crystal, symmetry, system, measured, method, V/N [A^3/atom]
monoclinic zinc molybdenum oxide, "P2_1/c, #14", -1% (001) biaxial strain, unstrained ZnMoO4 (P-1): volume = 14.27 Å³/atom (diffraction), r²SCAN, 26
NaIBr6, R-3, -, -, r2SCAN0+SOC, 33
rhombohedral Be1 Cd4 S2 Se3, "R3m, #160", -, -, GGA-PBEsol, 25
rhombohedral Al5 N4 Sb1, "R3m, #160", -, -, LDA, 13